- Al3NP2 (Imm2), P = 15 GPa: B1WC calculated smallest direct gap 0.753 eV
- SrLa3Zn2 (P4/mmm): r2SCAN meta-GGA density of states within about 0.2 eV of the Fermi level 1.219 states/eV per atom, Drude plasma energy (mean over directions) 2.937 eV, Drude plasma energy (in the basal plane) 3.265 eV, resistivity times mean free path, ρλ (mean over directions) 16.39 10⁻¹⁶ Ω m², resistivity times mean free path, ρλ (in the basal plane) 13.94 10⁻¹⁶ Ω m², resistivity times mean free path, ρλ (along c) 25.30 10⁻¹⁶ Ω m²
- ScGeTe3 (P-31m): HSE06+D3(BJ) calculated smallest direct gap 1.220 eV
- SrFe2Sb2 (P-3m1): DFT (PBEsol) elastic constant C13 55.45 GPa, elastic constant C33 101.2 GPa, elastic constant C44 33.53 GPa, largest spin moment on one atom 2.417 μB, Poisson's ratio (Hill average) 0.364, longitudinal speed of sound in a polycrystal 3.644 km/s
- zinc-blende MgSe (F-43m): r2SCAN meta-GGA mean lattice thermal conductivity at 300 K 26.59 W/(m K), mean lattice thermal conductivity at 300 K with a single isotope of each element 29.54 W/(m K)
- Rb3Cr3Te5S (Cm): PBEsol+DMFT largest lasting moment of a d shell in the paramagnet 3.410 μB, largest instantaneous moment of a d shell 3.600 μB
- C2H3AgClN (P2_1/m), P = 4.5 GPa: PBEsol+D3 volume 10.5 Å³/atom
- BeNaAgSiSe4 (I-4), uniaxial [110] strain of -1.6%: r2SCAN meta-GGA lattice constant c 9.779 Å, density 4.384 g/cm³, mean distance to the nearest neighbour 2.364 Å, shortest distance from Ag to its first shell of neighbours 2.713 Å, longest distance from Ag to its first shell of neighbours 2.755 Å, mean transverse strain 0.737 %
- SbTe (I4/mmm): DFT (PBEsol) formation energy -0.01 eV/atom
- TlO3Cl (R3m): HSE06 hybrid DFT (remark: doubtful: it relaxed to a cell whose proportions differ from the given one's by over 8%) volume 18.8 Å³/atom
- Ti4O2PSe (P-6m2), in the Ti4C2PSe lattice: r2SCAN meta-GGA mean distance to the nearest neighbour 2.261 Å, mean distance from the O site to its 6 nearest neighbours 2.161 Å
- AlBP2 (P-4m2), -1.5% uniaxial strain along [110], other dimensions held: r2SCAN meta-GGA mean distance to the nearest neighbour 2.108 Å, shortest distance from Al to its first shell of neighbours 2.302 Å, longest distance from Al to its first shell of neighbours 2.302 Å
- CsAg2ScP2O8 (P-3m1): HSE12 elastic constant C13 53.77 GPa, elastic constant C33 94.39 GPa, elastic constant C44 45.51 GPa, Poisson's ratio (Hill average) 0.282, longitudinal speed of sound in a polycrystal 5.265 km/s, transverse speed of sound in a polycrystal 2.900 km/s
- ordered VW0.5Mo0.5 (Fm-3m), P = 6 GPa: HSE06 hybrid DFT volume 13.9 Å³/atom
- MgGa2GeN4 (I-4): DFT (PBEsol) mean electron effective mass 0.19 m_e
- PtAg3 (Pm-3m): HSE06 hybrid DFT volume 16.8 Å³/atom
- BN (Fmm2), shear strain of +1.5% between the [100] and [010] directions: vdW-DF3-opt2 energy relative to the unstrained cell 0.075 meV/atom, shear stress 0.179 GPa
- CdHgS2 (I-42d): r2SCAN meta-GGA volume 25.7 Å³/atom
- Ca2ScTaO6 (I4/m): AM05 calculated band gap 3.59 eV
- BaSrPb2O6 (I-42m): DFT (PBEsol) formation energy -1.77 eV/atom
- Cs2Ba2AsSb (P4mm): DFT (PBEsol) lowest optical phonon at the zone centre (negative if imaginary) 18.87 cm⁻¹
- BeZnTeS (Cm): r2SCAN meta-GGA (remark: doubtful) mean electron effective mass 0.38 m_e
- TaSi4C5 (Cm): DFT-LDA (remark: doubtful: it includes the strain energy of another functional's geometry) formation energy 0.59 eV/atom
- HfZrZnIn (I4/mmm), P = 10 GPa: r2SCAN meta-GGA (remark: without LO-TO splitting) highest zone-center phonon frequency 232 cm-1
- Fe3Si (I4/mmm): MACE-MPA-0 (machine-learned potential) volume 11.2 Å³/atom; vs expt.: Fe3Si (Fm-3m): volume 11.24 Å³/atom (diffraction)
- zinc-blende BP (F-43m), -2% uniaxial strain along [110]: DFT-LDA energy relative to the unstrained cell 5.715 meV/atom, uniaxial stress, positive in tension -8.072 GPa
- AgAlO2 (I-42d): r2SCAN meta-GGA energy relative to the R-3m structure 86.93 meV/atom
- Cs2KMoBr4F2 (I4/mmm): PBEsol+DMFT largest lasting moment of a d shell in the paramagnet 2.873 μB, largest instantaneous moment of a d shell 3.030 μB
- InAl5As3Sb3 (P3m1), under biaxial strain of -1% in the (11-20) plane: PET-OMAD-S (machine-learned potential) lowest optical phonon at the zone centre (negative if imaginary) 31.05 cm⁻¹
- I8BrCl3 (P1), under biaxial strain of -0.75% in the (100) plane: rVV10 calculated smallest direct gap 1.199 eV
- GdRu2 (Fd-3m): LDA (VWN) (remark: not the ground state) density of states within about 0.2 eV of the Fermi level 1.265 states/eV per atom, largest spin moment on one atom 6.926 μB
- V2In (I4/mmm), +3% strain along [001], no Poisson relaxation: DFT (PBEsol) density of states within about 0.2 eV of the Fermi level 0.717 states/eV per atom, mean Fermi velocity 3.493 10⁵ m/s, Drude plasma energy (mean over directions) 4.017 eV, Drude plasma energy (in the basal plane) 4.725 eV, Drude plasma energy (along c) 1.941 eV, resistivity times mean free path, ρλ (mean over directions) 12.58 10⁻¹⁶ Ω m²